We ran GLLB-SC on orthorhombic AlInYN3 [Imm2] (8 GPa) and found that its calculated minimum direct energy gap is 3.041 eV. We ran LDA on marcasite FeS2 (biaxial ε∥ = -1.5%, (001) plane) and found that its calculated minimum direct energy gap is 1.396 eV. When tetragonal SnTiBa2O6 [P4/mmm] is calculated with MS2, the calculated minimum direct energy gap is 2.454 eV. When a 2D sheet of ordered Hf0.5Zr0.5O2 (uniaxially strained in-plane by +1%, normal to a shortest lattice vector) is calculated with HSE06@PBE, the calculated minimum direct energy gap is 6.710 eV. When wurtzite GaN [P63mc] (-0.5% [11-20] uniaxial strain) is calculated with GLLB-SC, the calculated minimum direct energy gap is 2.890 eV. Experimentally, unstrained GaN (P63mc) has a band gap of 3.42 eV (direct). We ran SCAN on cubic SnC [F-43m] (same cell size and shape as WC) and found that its calculated minimum direct energy gap is 2.186 eV. When SiGeO4 [Cmmm] is calculated with GW (G₀W₀@PBE), the calculated minimum direct energy gap is 5.544 eV. When hexagonal BN [P-6m2] (+3% equibiaxial strain in (0001), other strain components zero) is calculated with GW (G₀W₀@PBE), the calculated minimum direct energy gap is 5.590 eV. Experiment gives BN (hexagonal layered, P63/mmc) a smallest direct gap of 6.36 eV (film, 300 K, photocurrent excitation spectroscopy). We ran HSE06@PBE on a sheet of MoSe2 (+2.25% biaxial strain in its plane) and found that its calculated minimum direct energy gap is 1.636 eV. We ran HSEsol on tetragonal CuLaOSe [P4/nmm] (biaxial ε∥ = -2.4%, (001) plane) and found that its calculated minimum direct energy gap is 2.685 eV. Experiment gives unstrained CuLaOSe (P4/nmm) a band gap of 2.8 eV (powder, diffuse reflectance absorption edge). When tetragonal WO3 [P-421m] (biaxial ε∥ = -1%, (001) plane) is calculated with PBE, the calculated minimum direct energy gap is 0.946 eV. In experiments on unstrained WO3 (P21/c), the smallest direct gap is 3.5 eV (direct optical gap, photoelectrochemical). When monoclinic ordered Sn1.5Ge0.5SiN4 [Pm] (biaxial ε∥ = -0.75%, (100) plane) is calculated with r2SCAN, the calculated minimum direct energy gap is 1.742 eV. When Ba2BiTaO6 [R-3] is calculated with LDA, the calculated minimum direct energy gap is 2.521 eV. As measured, Ba2BiTaO6 (R-3) has a band gap of 3.2 eV (film, 40 nm, optical absorption). We ran GW (G₀W₀@PBE) on cubic ZnO [F-43m] (biaxial ε∥ = -0.5%, (111) plane) and found that its calculated minimum direct energy gap is 1.696 eV. In the lab, unstrained ZnO (zinc blende, F-43m) shows a band gap of 3.27 eV. We ran HSE06 on monoclinic PtHfSe4 [P2/m] and found that its calculated minimum direct energy gap is 1.156 eV. When a sheet of GaTe is calculated with PBE, the calculated minimum direct energy gap is 1.641 eV.